We ran DFT (PBEsol) on NbTa₂VC₂ (Pm) and found that its formation energy is -0.57 eV/atom.
We ran hybrid DFT (HSE06) on Ba₂InTaO₆ (Fm-3m) and found that its calculated smallest direct gap is 5.898 eV.
We ran DFT (PBEsol) on BaSrAgGe (R3m) and found that its bulk modulus is 18 GPa.
We ran PBEsol+SOC on W₂CrSi₂C₅ (P3m1) (constrained to the W₂HfSi₂C₅ lattice) and found that its net magnetic moment is 0.16 μB/atom.
We ran r2SCAN+SOC on Al₂SbAs (P4/mmm) (under uniaxial strain of +2.4% in the [110] direction) and found that its volume is 21.3 Å³/atom.
When W (P6/mmm) is calculated with DFT (PBEsol), the volume is 16.1 Å³/atom. Experiment gives W (Im-3m) a volume of 15.85 Å³/atom (298 K, diffraction).
We ran PET-MAD-S 1.6 (machine-learned potential) on Ta3WN4 (P-6m2) (remark: without LO-TO splitting) and found that its highest zone-center phonon frequency is 594 cm-1.
We ran BLYP on YNi₂SiP (Fmm2) and found that its density of states within about 0.4 eV of the Fermi level is 0.520 states/eV per atom.
When zinc-blende SiGe (F-43m) is calculated with SOGGA11-X, the calculated band gap is 2.76 eV. When Si0.5Ge0.5 (alloy, amorphous) is measured, the optical gap is 1.43 eV (film, hydrogenated a-Si,Ge:H, about 50 at.% Ge, magnetron sputtered, Tauc plot).
We ran MS1 on SrGaAlTe₄ (P4/nbm) and found that its calculated band gap is 1.20 eV.
We ran DFT (PBEsol) on Mg₂ZnO₃ (I4/mmm) (under uniaxial strain of -2.4% in the [110] direction) and found that its energy relative to the unstrained cell is 4.217 meV/atom and its uniaxial stress, positive in tension is -5.949 GPa.
When rock-salt CaTe (Fm-3m) is calculated with DFT (PBEsol), the shear modulus (Hill average) is 25.63 GPa, the Young's modulus (Hill average) is 63.55 GPa, the elastic constant C11 is 94.61 GPa, the elastic constant C12 is 13.75 GPa, the elastic constant C44 is 18.73 GPa and the highest zone-centre vibration of the computed cell is 171.4 cm⁻¹.
When Ta₃Nb₂ (R-3m) (constrained to the Ta₃Mo₂ lattice) is calculated with hybrid DFT (HSE06), the density of states within about 0.2 eV of the Fermi level is 0.999 states/eV per atom.
When L10 FePt (P4/mmm) (under uniaxial strain of +1% in the [100] direction) is calculated with r2SCAN+SOC, the density of states within about 0.2 eV of the Fermi level is 0.633 states/eV per atom, the largest spin moment on one atom is 3.257 μB and the largest orbital moment on one atom, in size is 0.059 μB. As measured, FePt (P4/mmm) has an ordered moment of 2.8 μB (for Fe, by neutron diffraction, on a bulk sample).
When AgErS₂ (R-3m) (constrained to the KErS₂ lattice) is calculated with hybrid DFT (HSE06), the largest spin moment on one atom is 3.001 μB.
We ran rVV10 on Re₃S₅Se (P3m1) (remark: doubtful: the cell is unstable against strain in DFT) and found that its elastic constant C11 is 32.20 GPa, its elastic constant C12 is 58.62 GPa, its elastic constant C13 is 28.57 GPa, its elastic constant C33 is 55.87 GPa and its elastic constant C44 is 15.33 GPa.
When MgAlGaSnAs₄ (I-4) (at 3 gigapascals) is calculated with HISS, the volume is 23.8 Å³/atom.
When Ba₂SrCa₃As₆ (R32) is calculated with optB88-vdW, the bulk modulus is 42 GPa.
We ran r2SCAN+D3(BJ) on MoWSeS3 (Cm) and found that its density is 6.776 g/cm³, its mean distance to the nearest neighbour is 2.421 Å, its lattice constant a is 25.75 Å, its lattice constant b is 3.200 Å, its lattice constant c is 5.538 Å and its β of the conventional cell is 102.3 °.
When BaZrF₆ (Fm-3m) is calculated with DFT (PBEsol) (remark: doubtful: two programs disagree under PBEsol), the mean electron effective mass is 2.69 m_e.
When CsKH2I4 (I422) (at 2 GPa) is calculated with CHGNet 0.3.0 (machine-learned potential), the volume is 34.4 Å³/atom.
We ran DFT (r2SCAN) on SrGa₃Si (I4mm) and found that its calculated band gap is 0.00 eV.
We ran HSE12s on CoNiB₂ (Amm2) (at 12 gigapascals) and found that its calculated band gap is 0.00 eV.
We ran LAK on PtAu₃Al₈ (Pm-3m) and found that its volume is 18.2 Å³/atom.
We ran BEEF-vdW on Ba₄Zn (I4/m) and found that its calculated band gap is 0.00 eV.
When Li₂Lu₂STe₃ (C2) is calculated with r2SCAN+D3(BJ)-ATM (remark: doubtful), the hole mass (harmonic mean over directions) is 1.766 m_e.
When Pb₂MgSSe₂ (Imm2) is calculated with DFT-LDA, the volume is 24.0 Å³/atom.
When LaPdSn (P6₃/mmc) is calculated with DFT (PBEsol), the density of states within about 0.2 eV of the Fermi level is 0.618 states/eV per atom, the shear modulus (Hill average) is 31.19 GPa, the Young's modulus (Hill average) is 82.36 GPa, the Poisson's ratio (Hill average) is 0.320, the longitudinal speed of sound in a polycrystal is 3.739 km/s and the transverse speed of sound in a polycrystal is 1.923 km/s.
We ran DFT (PBEsol) on Mg₄SeTe₃ (P-4m2) and found that its calculated band gap is 2.11 eV.
We ran optPBE-vdW on NiCu₄ (I4/m) (+1.2% (001) biaxial strain) and found that its density of states within about 0.2 eV of the Fermi level is 0.439 states/eV per atom, its energy relative to the unstrained cell is 1.222 meV/atom and its mean in-plane stress, positive in tension is 1.357 GPa.
When InAlPSb (Pmm2) (at 0.5 gigapascals) is calculated with DFT (r2SCAN), the calculated smallest direct gap is 0.633 eV.
We ran DFT (PBEsol) on LiGeNO (Pmmn) and found that its bulk modulus is 140 GPa.